Computed values

formula & symmetry & case & theory & remark & result & measured \\
\hline
TiO2-II & Pbcn & - & DFT (LDA) & - & average volume per atom 9.9 A^3/atom & TiO2 (P42/mnm): volume = 10.41 Å³/atom (diffraction) \\
Al3PAs2 & P3m1 & neutral vacant P site, +1.2% equibiaxial strain in (0001) ∥ cubic {111}, supercell size: 24 atoms, pure elemental reservoirs & PBE+D3 & doubtful: it includes the strain energy of another functional's geometry & defect formation energy 3.99 eV & - \\
cristobalite-type GeO2(001) slab & P41212 & 9.1 Å slab & DFT-PBE & - & VBM depth below vacuum 8.09 eV & - \\
Ga & Cmce & (010) surface, 15.3 Å film & PW91 & - & work function Φ 4.63 eV & Ga (Cmce): work function = 4.4 eV (polycrystal) \\
RuReB4 & P-6m2 & neutral vacant Re site, calculated in a cell of 24 atoms & DFT-PBEsol & - & electronic DOS in a window of about ±0.4 eV centered on the Fermi energy 0.311 states/eV per atom & - \\
Pt(001) slab & - & 6.0 Å slab & DFT-PBE & - & electronic DOS in a window of about ±0.2 eV centered on the Fermi energy 1.931 states/eV per atom & - \\
FeSr2O4(001) slab & I4/mmm & 18.7 Å slab & DFT-PBE & - & work function Φ 2.49 eV & - \\
hexagonal LaCl3 & P63/m & neutral H interstitial, 24-atom cell, La-rich & PET-OMat-S (machine-learned potential) & - & defect formation energy 1.85 eV & - \\